Calculated properties

[HSE06+D3] bromosilane (SiH3Br) (Cmc2_1, #36): a = 7.259 angstrom, b = 5.807 angstrom, c = 8.753 angstrom, density = 1.998 g/cc, average nearest-neighbor distance = 1.627 angstrom, shortest bond length from Br to its first coordination sphere = 2.239 angstrom
[vdW-DF2] PN2F5 (P1, #1): V/N = 14.6 Å³ per atom
[r²SCAN] AgH3NBr (P2_1/m, #11): ΔH_f = -0.45 eV atom⁻¹
[r²SCAN] TiCsO6Cl (P312, #149), +1.2% (0001) biaxial strain: a = 4.957 angstrom, c = 6.649 angstrom, density = 3.665 g/cc, average nearest-neighbor distance = 1.864 angstrom, shortest bond length from Cl to its first coordination sphere = 1.681 angstrom, largest Cl–ligand distance in the first coordination shell = 1.681 angstrom
[OFR2] TiZrB2 (Amm2), on the lattice of TiTaB2: density of states within about 0.2 eV of the Fermi energy = 0.639 states/eV per atom, mean magnitude of the group velocity on the Fermi surface = 3.395 10⁵ m/s
[GGA-PBEsol] Al3Ga3InAs7 (R3m, #160) (remark: without LO-TO splitting): maximum zone-center phonon frequency (no LO-TO splitting) = 374 cm^-1
[vdW-DF3-opt1] InK3Cl6 (R-3, #148): V/N = 29.4 Å³ per atom; vs measured: InK3Cl6 (P21/c): volume 27.65 Å³/atom (295 K, diffraction)
[HSE] A15 AuTa3, +0.5% [001] uniaxial strain (remark: without LO-TO splitting): maximum zone-center phonon frequency (no LO-TO splitting) = 251 cm^-1
[r²SCAN] ZrRaO3 (Pm-3m, #221): maximum phonon frequency at Γ (simulation cell) = 763.0 cm^-1
[r²SCAN] Ru2CaGeAs (I4mm, #107): wavenumber of the lowest-lying optical phonon at the Brillouin zone centre (negative if imaginary) = 144.3 cm^-1
[DFT-LDA] Zn2CuMg (I4/mmm, #139): density of states within about 0.2 eV of the Fermi energy = 0.244 states/eV per atom, mean magnitude of the group velocity on the Fermi surface = 10.25 10⁵ m/s
[HSE] Ag2AuZr (Pmm2, #25): density of states within about 0.2 eV of the Fermi energy = 0.515 states/eV per atom, mean magnitude of the group velocity on the Fermi surface = 5.262 10⁵ m/s
[GGA-PBEsol] Pt2NbMg (P4/mmm, #123): electron-phonon resistivity at 300 K = 9.2 μΩ cm
[r²SCAN] TiNb4CN4 (P3m1): ρ_ab (phonon-limited, 300 K) = 40.51 μΩ cm, phonon-limited resistivity along the c axis at room temperature = 748.5 μΩ cm, EPC constant λ = 0.843, electron mean free path (EMFP) at room temperature = 3.929 nm
[vdW-DF-C09] WTa2Si2 (P4/mbm, #127): V/N = 15.2 Å³ per atom
[LDA (VWN)] Au2Y (I4/mmm, #139): density of states within about 0.2 eV of the Fermi energy = 0.361 states/eV per atom, mean magnitude of the group velocity on the Fermi surface = 6.624 10⁵ m/s
[r2SCAN+SOC] CsBiIn2Br6 (R3): V/N = 41.5 Å³ per atom
[BEEF-vdW] Pt2NbTa (C2/m, #12), +2.4% (001) biaxial strain: V/N = 17.1 Å³ per atom
[SevenNet-0 (machine-learned potential)] Al2InFe (I4/mmm, #139): stiffness matrix element C44 = 23.72 GPa, Poisson's ratio (Hill) = 0.398
[HSE12s] Ge2MnSe4 (R-3m): maximum local spin moment = 4.381 μB
[N12] Zn2SO (Pm, #6): transverse sound velocity v_t of the polycrystalline aggregate = 2.824 km/s, Debye temperature Θ_D from the average sound velocity = 381.3 K
[r²SCAN] Mn3Ir3CrV (P-6m2, #187), +2% [11-20] uniaxial strain: V/N = 12.5 Å³ per atom
[GGA-PBEsol] AuPd2Sc3 (P4/mmm, #123), at the lattice parameters of Sc3Pd2Ni: electron-phonon resistivity at 300 K = 18.7 μΩ cm
[mBEEF] ScY2GaN4 (Cm, #8): m_e* = 0.37 mₑ